DFT results

We ran r2SCAN on Y3BiO6 (R-3) and found that its high-frequency relative permittivity is 4.35, its ionic part of the relative permittivity is 21.7, its index of refraction is 2.09, its optical anisotropy Δn is 0.020, its normal-incidence reflectance below the band gap is 0.124 and its electronic polarizability volume is 19.6 Å³ per formula unit. When LaIn(AsO4)2 (I-4, tetragonal) is calculated with r2SCAN, the high-frequency relative permittivity is 4.02, the ionic part of the relative permittivity is 13.5, the index of refraction is 2.01, the optical anisotropy Δn is 0.038, the normal-incidence reflectance below the band gap is 0.112 and the electronic polarizability volume is 17.4 Å³ per formula unit. When TiGeO4 (I-4m2, tetragonal) is calculated with HSE06, the high-frequency relative permittivity is 4.45, the index of refraction is 2.11, the optical anisotropy Δn is 0.028, the normal-incidence reflectance below the band gap is 0.127 and the electronic polarizability volume is 8.41 Å³ per formula unit. We ran HSE06 on melilite-type Sr2CuSi2O7 and found that its high-frequency relative permittivity is 2.85, its index of refraction is 1.69, its optical anisotropy Δn is 0.049, its normal-incidence reflectance below the band gap is 0.065 and its electronic polarizability volume is 15.2 Å³ per formula unit. When Na10EuSn12 (I-43m) is calculated with r2SCAN and PBEsol+U, the high-frequency relative permittivity is 15.1, the ionic part of the relative permittivity is 5.24, the index of refraction is 3.88, the optical anisotropy Δn is 0.000, the normal-incidence reflectance below the band gap is 0.348 and the electronic polarizability volume is 139 Å³ per formula unit. We ran r2SCAN on Zn3BeS4 (P-43m) and found that its high-frequency relative permittivity is 5.32, its ionic part of the relative permittivity is 2.97, its index of refraction is 2.31, its optical anisotropy Δn is 0.000, its normal-incidence reflectance below the band gap is 0.156 and its electronic polarizability volume is 20.5 Å³ per formula unit. When In3GaO6 (R-3) is calculated with r2SCAN, the high-frequency relative permittivity is 4.23, the ionic part of the relative permittivity is 7.12, the index of refraction is 2.06, the optical anisotropy Δn is 0.030, the normal-incidence reflectance below the band gap is 0.120 and the electronic polarizability volume is 15.1 Å³ per formula unit. When C-type Dy2O3 is calculated with r2SCAN, the high-frequency relative permittivity is 3.80, the ionic part of the relative permittivity is 9.04, the index of refraction is 1.95, the optical anisotropy Δn is 0.000, the normal-incidence reflectance below the band gap is 0.104 and the electronic polarizability volume is 8.57 Å³ per formula unit. When Dy2O3 (Ia-3) is measured, the refractive index is 1.9757 (single crystal, at 589.3 nm, small-prism refractometry). When Dy2O3 (Ia-3) is measured, the electronic permittivity is 3.42 (optical region, evaporated thin film). We ran HSE06 on Ba3Bi2TeO9 (P-3c1, trigonal) and found that its high-frequency relative permittivity is 4.74, its index of refraction is 2.18, its optical anisotropy Δn is 0.061, its normal-incidence reflectance below the band gap is 0.137 and its electronic polarizability volume is 32.8 Å³ per formula unit. We ran HSE06 on ZnAuF5 (P-1, triclinic) and found that its high-frequency relative permittivity is 2.59, its index of refraction is 1.61, its optical anisotropy Δn is 0.226, its normal-incidence reflectance below the band gap is 0.054 and its electronic polarizability volume is 8.04 Å³ per formula unit. We ran r2SCAN+U and HSE06 on MnH2P2O7 (C2/c, monoclinic) and found that its high-frequency relative permittivity is 2.56, its ionic part of the relative permittivity is 4.25, its index of refraction is 1.60, its optical anisotropy Δn is 0.076, its normal-incidence reflectance below the band gap is 0.053 and its electronic polarizability volume is 10.6 Å³ per formula unit. When Cr3W(PO4)6 (P1, triclinic) is calculated with HSE06, the high-frequency relative permittivity is 4.01, the index of refraction is 2.00, the optical anisotropy Δn is 0.093, the normal-incidence reflectance below the band gap is 0.111 and the electronic polarizability volume is 51.3 Å³ per formula unit. We ran HSE06 on Sr2InTaO6 (C2/m) and found that its high-frequency relative permittivity is 3.92, its index of refraction is 1.98, its optical anisotropy Δn is 0.017, its normal-incidence reflectance below the band gap is 0.108 and its electronic polarizability volume is 15.8 Å³ per formula unit. We ran HSE06 on BaIr4S8 (C2/m) and found that its high-frequency relative permittivity is 10.4, its index of refraction is 3.23, its optical anisotropy Δn is 0.215, its normal-incidence reflectance below the band gap is 0.278 and its electronic polarizability volume is 43.5 Å³ per formula unit. When Sr2TaVO6 (I4/m, tetragonal) is calculated with r2SCAN+U and HSE06, the high-frequency relative permittivity is 4.52, the ionic part of the relative permittivity is 21.3, the index of refraction is 2.13, the optical anisotropy Δn is 0.027, the normal-incidence reflectance below the band gap is 0.130 and the electronic polarizability volume is 16.1 Å³ per formula unit. When Li2(OH)I (Pnma, orthorhombic) is calculated with HSE06, the high-frequency relative permittivity is 2.65, the index of refraction is 1.63, the optical anisotropy Δn is 0.058, the normal-incidence reflectance below the band gap is 0.057 and the electronic polarizability volume is 8.09 Å³ per formula unit. When PtGaTaO6 (P42nm, tetragonal) is calculated with r2SCAN, the high-frequency relative permittivity is 6.05, the ionic part of the relative permittivity is 11.7, the index of refraction is 2.46, the optical anisotropy Δn is 0.183, the normal-incidence reflectance below the band gap is 0.178 and the electronic polarizability volume is 14.7 Å³ per formula unit. We ran HSE06 on Ba2GdMoO6 (C2/m, monoclinic) and found that its high-frequency relative permittivity is 4.63, its index of refraction is 2.15, its optical anisotropy Δn is 0.021, its normal-incidence reflectance below the band gap is 0.133 and its electronic polarizability volume is 19.8 Å³ per formula unit. We ran HSE06 on SrSn(AsO4)2 (C2/m, monoclinic) and found that its high-frequency relative permittivity is 2.95, its index of refraction is 1.72, its optical anisotropy Δn is 0.032, its normal-incidence reflectance below the band gap is 0.070 and its electronic polarizability volume is 16.1 Å³ per formula unit. We ran HSE06 on K2Mg(CO3)2 (R-3m, rhombohedral) and found that its high-frequency relative permittivity is 2.43, its index of refraction is 1.56, its optical anisotropy Δn is 0.149, its normal-incidence reflectance below the band gap is 0.048 and its electronic polarizability volume is 10.2 Å³ per formula unit. We ran r2SCAN and r2SCAN+rVV10 on C10H8ClCuN2S (P-1) and found that its high-frequency relative permittivity is 3.73, its ionic part of the relative permittivity is 0.76, its index of refraction is 1.93, its optical anisotropy Δn is 0.281, its normal-incidence reflectance below the band gap is 0.101 and its electronic polarizability volume is 28.3 Å³ per formula unit. When SrLaAlS4 (P21/m, monoclinic) is calculated with HSE06, the high-frequency relative permittivity is 4.87, the index of refraction is 2.21, the optical anisotropy Δn is 0.082, the normal-incidence reflectance below the band gap is 0.142 and the electronic polarizability volume is 23.3 Å³ per formula unit. When SrCaMn2O6 (I-42m, tetragonal) is calculated with r2SCAN+U and PBEsol+U (remark: has imaginary modes), the high-frequency relative permittivity is 10.2, the index of refraction is 3.19, the optical anisotropy Δn is 0.050, the normal-incidence reflectance below the band gap is 0.273, the electronic polarizability volume is 19.2 Å³ per formula unit and the ωLO,max is 702 cm⁻¹. When BaBi2F8 (C2/m, monoclinic) is calculated with HSE06, the high-frequency relative permittivity is 2.90, the index of refraction is 1.70, the optical anisotropy Δn is 0.043, the normal-incidence reflectance below the band gap is 0.068 and the electronic polarizability volume is 15.4 Å³ per formula unit. We ran r2SCAN and r2SCAN+rVV10 on Mo2TeSe3 (P3m1, trigonal) and found that its high-frequency relative permittivity is 13.8, its ionic part of the relative permittivity is 0.59, its index of refraction is 3.72, its optical anisotropy Δn is 1.428, its normal-incidence reflectance below the band gap is 0.332 and its electronic polarizability volume is 25.3 Å³ per formula unit. When EuSO4 (Pnma) is calculated with r2SCAN and HSE06 (remark: has imaginary modes), the high-frequency relative permittivity is 2.86, the index of refraction is 1.69, the optical anisotropy Δn is 0.017, the normal-incidence reflectance below the band gap is 0.066, the electronic polarizability volume is 7.03 Å³ per formula unit and the ωLO,max is 1258 cm⁻¹. In the lab, EuSO4 (Pnma) shows a refractive index of 1.67 (BaSO4 type, single crystal, at 589 nm, greatest principal value). We ran r2SCAN on beta-NaAlO2 and found that its high-frequency relative permittivity is 2.49, its ionic part of the relative permittivity is 3.03, its index of refraction is 1.58, its optical anisotropy Δn is 0.015, its normal-incidence reflectance below the band gap is 0.050 and its electronic polarizability volume is 3.90 Å³ per formula unit. When NaAlO2 (Pna21) is measured, the refractive index is 1.566 (at 589 nm). We ran r2SCAN+U and HSE06 on Mn2(PO4)(P2O7) (P-1, triclinic) and found that its high-frequency relative permittivity is 3.65, its ionic part of the relative permittivity is 4.36, its index of refraction is 1.91, its optical anisotropy Δn is 0.204, its normal-incidence reflectance below the band gap is 0.098 and its electronic polarizability volume is 21.4 Å³ per formula unit. We ran r2SCAN+U and HSE06 on K2Co(SeO3)2 (C2/m) and found that its high-frequency relative permittivity is 3.03, its ionic part of the relative permittivity is 5.34, its index of refraction is 1.74, its optical anisotropy Δn is 0.204, its normal-incidence reflectance below the band gap is 0.073 and its electronic polarizability volume is 15.7 Å³ per formula unit. We ran r2SCAN on MgZn2MoN4 (I-42m, tetragonal) and found that its high-frequency relative permittivity is 6.45, its ionic part of the relative permittivity is 6.50, its index of refraction is 2.54, its optical anisotropy Δn is 0.199, its normal-incidence reflectance below the band gap is 0.189 and its electronic polarizability volume is 15.1 Å³ per formula unit. We ran HSE06 on NaZnP (P4/nmm) and found that its high-frequency relative permittivity is 7.57, its index of refraction is 2.75, its optical anisotropy Δn is 0.404, its normal-incidence reflectance below the band gap is 0.218 and its electronic polarizability volume is 9.14 Å³ per formula unit. When MgCdS2 (Pna21) is calculated with r2SCAN, the high-frequency relative permittivity is 4.47, the ionic part of the relative permittivity is 3.02, the index of refraction is 2.11, the optical anisotropy Δn is 0.022, the normal-incidence reflectance below the band gap is 0.128 and the electronic polarizability volume is 12.3 Å³ per formula unit.